First-principles data

## tetragonal SnTiPb2O6 (space group P4/mmm), at 9 GPa
PBE results
remark: doubtful
m_e*: 0.72 m₀

## tetragonal SnZrPb2O6 (space group P4/mmm)
PBEsol results
m_e*: 0.28 m₀

## orthorhombic GaInCdS4 (space group P222)
r²SCAN results
m_e*: 0.22 m₀

## tetragonal HfZrSr2O6 (space group I4/m)
PBE results
m_e*: 0.67 m₀

## 18R-ZnS (space group R3m)
LDA results
m_e*: 0.17 m₀
measured: ZnS (F-43m): electron mass 0.2 m_e (infrared cyclotron resonance in pulsed fields)

## scheelite-type W2LaNaO8 (space group I-4)
r2SCAN+rVV10 results
m_e*: 1.80 m₀

## monoclinic CsH2AsO4 (space group P21/m), -0.5% uniaxial strain along [100]
PBE results
m_e*: 0.56 m₀

## KScZr2O6 (space group Amm2)
PBEsol results
m_e*: 1.47 m₀

## cubic ScK3Cl6 (space group Fm-3m)
PBEsol results
remark: doubtful
m_e*: 2.18 m₀

## MgAg2SnS4 (space group I-4)
PBE results
m_e*: 0.15 m₀

## tetragonal NaSbHf2O6 (space group I-42m)
PBEsol results
m_e*: 0.48 m₀

## orthorhombic SnGeSi2O8 (space group Pmmm)
PW91 results
m_e*: 0.31 m₀

## tetragonal SeI2 (space group P42/mnm)
rSCAN results
m_e*: 0.49 m₀

## trigonal ZnMg2O3 (space group P-3m1)
r2SCAN+D4 results
m_e*: 0.34 m₀

## hexagonal ScInO3 (space group P63/mmc)
PBEsol results
m_e*: 0.29 m₀

## rhombohedral AlLiSe2 (space group R-3m)
LDA results
m_e*: 0.41 m₀